Sn(HF2)F3 (C2/c) was studied in r2SCAN+rVV10, where its volume equals 12.0 Å³/atom. Within r2SCAN+U+rVV10, Na2TlMnCl6 (R3) is found to have a volume of 25.2 Å³/atom. C14H12BNO8 (P-1) was studied in r2SCAN+rVV10, where its volume equals 9.4 Å³/atom. ZnGeO3 (Amm2) was studied in r2SCAN, where its volume equals 14.2 Å³/atom. Within r2SCAN+U, LiAgMn2Cl6 (R3) is found to have a volume of 21.6 Å³/atom. YNiNpO6 (P-31c) was studied in r2SCAN+U, where its volume equals 13.1 Å³/atom. Within r2SCAN, RhIrP6 (C2/m) is found to have a volume of 16.2 Å³/atom. Within r2SCAN, CeTbEr2N4 (P2/m) is found to have a volume of 14.8 Å³/atom. Within r2SCAN, NaCrAsO (Pmma) is found to have a volume of 17.0 Å³/atom. Within r2SCAN, CrCoNi2 (Pmmn) is found to have a volume of 11.0 Å³/atom. Within r2SCAN, NaCuH3 (P-1) is found to have a volume of 13.3 Å³/atom. Within r2SCAN+rVV10, SrYbPBr (R3m) is found to have a volume of 27.8 Å³/atom. Within r2SCAN+rVV10, ordered RaTe0.25Se0.75 (Pmmm) is found to have a volume of 41.3 Å³/atom. Within r2SCAN, K8Pd3H8 (C2/m) is found to have a volume of 21.9 Å³/atom. ordered HfGe0.5Si0.5 (P21/m) was studied in r2SCAN, where its volume equals 17.4 Å³/atom. BeCrSnF6 (P1) was studied in r2SCAN+U+rVV10, where its volume equals 13.6 Å³/atom. Within r2SCAN, ordered Hf0.5Ti1.5N (C2/m) is found to have a volume of 13.2 Å³/atom. Sc4FeCo3 (I4/mmm) was studied in r2SCAN, where its volume equals 15.8 Å³/atom. Sc2Ru3Al2 (C2/m) was studied in r2SCAN, where its volume equals 15.6 Å³/atom. Within r2SCAN, Tm3Mn3Ga2Si (P-62m) is found to have a volume of 19.2 Å³/atom. In the lab, Tm3Mn3Ga2Si (P-62m) shows a volume of 19.05 Å³/atom (diffraction). Within r2SCAN, TaV2Co5 (I4/mmm) is found to have a volume of 12.3 Å³/atom. Cu4FeSe4 (I-42m) was studied in r2SCAN, where its volume equals 19.2 Å³/atom. Nb6FeCu (I4/mmm) was studied in r2SCAN, where its volume equals 16.5 Å³/atom. YSn4 (Imma) was studied in r2SCAN, where its volume equals 26.7 Å³/atom.